First-principles data

With rigid-ion Morse (force field), we obtain for ordered Ge$_{0.25}$Si$_{0.75}$O$_2$ [C2] a cell volume per atom of 14.5 Å³ per atom.
With vdW-DF, we obtain for Ta4GeC3 [P-43m] a lowest zone-center optical phonon frequency (negative if imaginary) of 97.33 cm-1.
With vdW-DF-cx, we obtain for HfTaMoC$_3$ [C2/m] an electronic density of states near the Fermi level (within about 0.4 eV) of 0.380 states/eV per atom and an energy relative to the ordered Imm2 structure of -5.553 meV/atom.
Calculations on beta′-MgAg (under uniaxial strain of +3% in the [110] direction) with PET-OMAD-S (machine-learned potential) yield a lowest zone-center optical phonon frequency (negative if imaginary) of 197.2 cm-1.
Calculations on wurtzite beryllium selenide with GFN1-xTB (tight binding) yield a G$_H$ of 69.36 GPa, a Young's modulus (Voigt–Reuss–Hill average) of 165.1 GPa, a C11 of 187.9 GPa, a C12 of 48.64 GPa, a C13 of 26.42 GPa and a C33 of 219.8 GPa.
With HSE06@PBE, we obtain for cubic cesium lead bromide [Pm$\bar{3}$m] a theoretical bandgap of 1.95 eV.
With SCAN, we obtain for Co$_3$PtGeSi$_3$ [R3] ((11$\bar{2}$0) biaxial strain, ε = +1.5%) an electronic density of states near the Fermi level (within about 0.2 eV) of 0.453 states/eV per atom.
With DFT (PBE), we obtain for WMo4As3P2 [Cm] (+1% biaxial strain in the (010) plane) an a-axis lattice constant of 14.52 angstrom, a lattice parameter b of 3.278 angstrom, a length of lattice vector c of 6.696 angstrom, a crystal density of 8.954 g/cm³, a mean nearest-neighbour distance of 2.496 angstrom and a minimum distance from Mo to its nearest neighbors of 2.469 angstrom.
With MACE-MPA-0 (machine-learned potential), we obtain for ordered Mg$_{0.5}$Cd$_{0.25}$Zn$_{0.25}$O [C2/m] a polycrystalline shear wave velocity of 3.456 km/s and a Debye temperature from elastic constants of 520.3 K.
With DFT (PBEsol), we obtain for silica [P6$_2$22] a ΔE relative to I$\bar{4}$m2 of -18.26 meV/atom.
Calculations on Zn3InGaO6 [R3m] (+3.6% uniaxial strain along [1-100]) with PET-OMat-S+D3(BJ) (machine-learned potential) yield a cell volume per atom of 12.2 Å³ per atom.
Calculations on Ca$_2$CdCuS$_4$ [P4/mmm] with DFT-LDA yield a formation energy of -1.24 eV atom⁻¹.
With MACE-MPA-0 (machine-learned potential), we obtain for germanium disulfide [P4$_2$/mnm] a cell volume per atom of 20.9 Å³ per atom. When GeS2 (I-42d) is measured, the volume is 22.88 Å³/atom (diffraction).
With LAK, we obtain for Sr$_2$ScTaO$_6$ [P4/mmm] (in the unit cell of Sr$_2$FeTaO$_6$) a theoretical E$_g$ (direct) of 1.966 eV.
With PET-OMat-S (machine-learned potential), we obtain for ScMoMnCo [P4mm] a G$_H$ of 65.90 GPa, a Young's modulus (Voigt–Reuss–Hill average) of 170.6 GPa, a C11 of 281.2 GPa, a C12 of 81.80 GPa, a C13 of 85.81 GPa and a C33 of 193.6 GPa.
Calculations on sodium bismuth sulfide [P4/mmm] with DFT-LDA yield a cell volume per atom of 22.0 Å³ per atom.